Compound  Symmetry  Functional  Mean atomic volume [Å^3/atom]  measured
Be₂Al₇C  P3̄m1, #164  r2SCAN  13.6  -
ZrVO3(PO4)  Pca21  r2SCAN  16.4  -
C11b NbSi₂  -  r2SCAN  14.7  NbSi2 (P6222): volume 14.60 Å³/atom (diffraction)
SrB2S4  Cc  LDA  20.1  SrB2S4 (R-3): volume 21.93 Å³/atom (diffraction)
NbMnGe  Pnma, #62  r2SCAN  15.1  NbMnGe (P-62m): volume 14.94 Å³/atom (diffraction)
Li3BaCu2Si2  R-3m  r2SCAN  19.0  -
Ba(SeCN)₂  C2/c, #15  r2SCAN+rVV10  22.5  -
Ge₂SeBr₂  R3̄m, #166  r2SCAN+rVV10  26.1  -